Ho3HgN (Cmcm); r2SCAN meta-GGA (remark: 4f moments left out); largest site-resolved magnetic moment: 0.09 μ_B; magnetization: 0.08 T; magnitude of the spin polarisation P at the Fermi energy: 33 %; ferromagnetic stabilization energy relative to the lowest competing magnetic order: 34 meV per magnetic atom
KNdSiS4 (P21, no. 4); r2SCAN meta-GGA (remark: 4f moments left out); net magnetization: 0.00 μB per atom
Ag2Cu2O3 (I41/amd, no. 141); DFT (PBE); V/N: 13.8 Å3/atom; vs experiment: volume 13.22 Å³/atom (diffraction)
Ba2SrCl6 (Immm, no. 71); r2SCAN0; computed minimum direct band gap: 7.78 eV; ρ: 3.39 g/cm3; energy relative to competing phases: 6 meV atom⁻¹
Ni2ZnGeSi (P3m1, no. 156); r2SCAN meta-GGA; K0: 151 GPa
CrTi2O5 (Cmmm, no. 65); r2SCAN+U; largest site-resolved magnetic moment: 2.83 μ_B; magnetization: 0.00 T; ferromagnetic stabilization energy relative to the lowest competing magnetic order: -249 meV per magnetic atom
CoTeO3 (R-3, no. 148); r2SCAN+U; V/N: 15.5 Å3/atom
Ca2PdWO6 (P21/c); r2SCAN meta-GGA; E_f: -2.41 eV atom⁻¹
NbO2 (Pbca); r2SCAN meta-GGA; net magnetization: 0.00 μB per atom
Fe4PdF15 (C2, no. 5); r2SCAN+U; ρ: 4.04 g/cm3; energy relative to competing phases: 20 meV atom⁻¹
FeF2 (Imma, no. 74); r2SCAN+U; V/N: 18.6 Å3/atom; vs experiment: FeF2 (P42/mnm): volume 12.17 Å³/atom (diffraction)
FeVO(PO4) (C2/c, no. 15); r2SCAN+U; E_f: -2.33 eV atom⁻¹
Cs3Cr2Cl7F2 (Cm, no. 8); r2SCAN+U; ρ: 3.36 g/cm3; energy relative to competing phases: 38 meV atom⁻¹
CsKSr2Cl6 (Pmmn, no. 59); r2SCAN+rVV10; ρ: 2.94 g/cm3; energy relative to competing phases: 35 meV atom⁻¹; cohesive energy (E_coh): 4.01 eV atom⁻¹
K2NiF4-type Sr2CoO4; r2SCAN+rVV10; ρ: 5.64 g/cm3; cohesive energy (E_coh): 5.26 eV atom⁻¹; electronic density of states at the Fermi level N(EF): 0.17 per eV per atom
Mn6FeOsGe (Pmn21); r2SCAN meta-GGA; V/N: 13.6 Å3/atom
LiAlO2 (I-42d, no. 122); r2SCAN meta-GGA; computed minimum direct band gap: 6.11 eV
SiI3 (R-3, no. 148); HSE06 hybrid DFT; computed minimum direct band gap: 3.85 eV
(SCl3)(SO3Cl) (P-1, no. 2); r2SCAN+D4; E_f: -0.71 eV atom⁻¹
AlBO3 (R-3); r2SCAN meta-GGA; V/N: 9.0 Å3/atom; vs experiment: AlBO3 (R-3c): volume 7.91 Å³/atom (diffraction)
K2NaMoF6 (Fm-3m); r2SCAN meta-GGA; G-modulus: 25 GPa; elastic modulus: 63 GPa
Ti3Ni3ZnSi2 (P-62m); r2SCAN meta-GGA; ρ: 6.18 g/cm3; cohesive energy (E_coh): 4.96 eV atom⁻¹; electronic density of states at the Fermi level N(EF): 0.726 per eV per atom
YAsTe (Pnma, no. 62); r2SCAN meta-GGA; net magnetization: 0.00 μB per atom
K11Cd2Sb5 (P-1, no. 2); r2SCAN+rVV10; G-modulus: 10 GPa; elastic modulus: 26 GPa